Calculated properties

intermetallic IrCo$_{6}$ [C2/m, monoclinic]
functional: PBE
remark: doubtful: it includes the strain energy of another functional's geometry
ΔE$_{f}$: 0.1 eV/atom

Cu3Au-type PdAu$_{3}$
functional: LDA
remark: doubtful: it includes the strain energy of another functional's geometry
ΔE$_{f}$: -0.1 eV/atom
experimental value: PdAu3 (alloy, Fm-3m): formation enthalpy -32 kJ/mol (298 K, direct reaction calorimetry)

InGa$_{5}$P$_{3}$As$_{3}$ [Pm, monoclinic]
functional: PBEsol
ΔE$_{f}$: -0.3 eV/atom

SnGe$_{4}$Si$_{4}$C$_{3}$ [Cm, monoclinic]
functional: MACE-MPA-0 (machine-learned potential)
remark: doubtful: it relaxed to a cell whose proportions differ from the given one's by over 8%
ΔE$_{f}$: 0.3 eV/atom

Li4Mg2SiGeO8 [Pm]
functional: PBEsol
ΔE$_{f}$: -2.4 eV/atom

titanium iridium silicide TiIrSi$_{2}$ [P2$_{1}$/m, monoclinic]
functional: LDA
remark: doubtful: it includes the strain energy of another functional's geometry
ΔE$_{f}$: -0.7 eV/atom

Ga$_{2}$TeSe [P6$_{3}$mc, hexagonal]
functional: r2SCAN+D3(BJ)
remark: doubtful: it includes the strain energy of another functional's geometry
ΔE$_{f}$: -0.5 eV/atom

potassium fluoride [Fm$\bar{3}$m, cubic]
functional: revTPSS
remark: doubtful: it includes the strain energy of another functional's geometry
ΔE$_{f}$: -2.7 eV/atom
experimental value: formation enthalpy -134.46 kcal/mol, or -2.9154 eV/atom (rock-salt)

tin dioxide [I4/m, tetragonal]
functional: PBE
ΔE$_{f}$: -1.6 eV/atom
experimental value: SnO2 (tetragonal, P42/mnm): formation enthalpy -580.7 kJ/mol (298 K)

AlGa7As4Sb4 [Pm]
functional: r²SCAN
ΔE$_{f}$: -0.3 eV/atom

B$_{2}$CTe [P3m1, trigonal]
functional: rev-vdW-DF2
ΔE$_{f}$: 0.8 eV/atom

ZnGe$_{2}$O$_{5}$ [Cmcm, orthorhombic]
functional: PBE
ΔE$_{f}$: -1.5 eV/atom